[SevenNet-0 (machine-learned potential)] HgGaSn2O6 (mercury gallium tin oxide) [R3, no. 146]: lowest q = 0 optical phonon frequency ν_opt (minus sign if imaginary) = 66.38 cm-1
[DFT (PBEsol)] monoclinic NaOH [P21/m], -2% biaxial strain in the (001) plane: volume = 10 Å3/atom; vs observed: unstrained NaOH (P21/m): volume = 10.98 Å³/atom (diffraction)
[SevenNet-0 (machine-learned potential)] manganese sulfide [P63/mmc, no. 194]: volume = 17 Å3/atom; vs observed: MnS (F-43m): volume = 21.95 Å³/atom (diffraction)
[revPBE] GaB2As3 [Imm2, no. 44], (001) biaxial strain, ε = +1%: computed direct band gap = 1.074 eV
[DFT (PBE)] ScVH2 (scandium vanadium hydride) [Pmmm, no. 47]: ρ = 3.902 g/cc, ⟨dNN⟩ = 1.846 Å, unit-cell edge length a = 2.921 Å, lattice constant b = 3.071 Å, lattice constant c = 4.646 Å, average V-site bond length (4 nearest neighbors) = 1.795 Å
[rev-vdW-DF2] Al4B2N3Sb3 [P3m1, no. 156]: computed bandgap = 0.0 eV
[r2SCAN meta-GGA] Au9In2Sn intermetallic [P-3m1, no. 164]: volume = 19 Å3/atom
[HSEsol] SiGe [P3m1]: computed bandgap = 0.9 eV; vs observed: Si0.5Ge0.5 (alloy, amorphous): optical gap = 1.45 eV (film, hydrogenated a-Si,Ge:H, about 50 at.% Ge, glow discharge, Tauc plot)
[PBE+D3(BJ)] TaMo3S8 [P-6m2], +3% uniaxial strain along [0001]: volume = 18 Å3/atom
[PET-OMAD-S (machine-learned potential)] In6AlSb7 (indium aluminum antimonide) [I-4m2, no. 119]: ΔHf = -0.1 eV per atom
[EAM (force field)] L10 FeNi [P4/mmm]: volume = 10 Å3/atom; vs observed: volume = 11.49 Å³/atom (diffraction)
[r²SCAN+D3(BJ)-ATM] beta-H2CdO2: lowest q = 0 optical phonon frequency ν_opt (minus sign if imaginary) = 245.0 cm-1, mean high-frequency relative permittivity = 3.234, mean long-wavelength refractive index = 1.798, Δn (ne − no) = -0.154; vs observed: refractive index = 1.802 (at 589 nm, in the basal plane)
[optB88-vdW] Ti3NbN4 (titanium niobium nitride) [Cmmm, no. 65] (remark: doubtful: it includes the strain energy of another functional's geometry): ΔHf = -1.7 eV per atom
[PBE+D3(BJ)] ordered W0.5Mo0.5S2 [P-6m2, no. 187], (0001) biaxial strain, ε = -2%: volume = 17 Å3/atom
[PBE+D3(BJ)] ordered GaTe0.5Se0.5 [P-6m2, no. 187], [1-100] axis strained uniaxially by -1.6%: average transverse strain = 0.367 %
[DFT (PBE)] dhcp aluminum [P63/mmc, no. 194], initial structure: P63/mmc: density of electronic states g(E) within roughly 0.2 eV on either side of the Fermi level = 0.411 states/eV per atom, GH = 27.71 GPa, Hill-averaged Young's modulus = 74.27 GPa, structural energy difference ΔE relative to the fcc phase = 14.13 meV per atom; vs observed: Al (Fm-3m): shear modulus = 26 GPa (bulk); Al (face-centered cubic, Fm-3m): Young's modulus = 71 GPa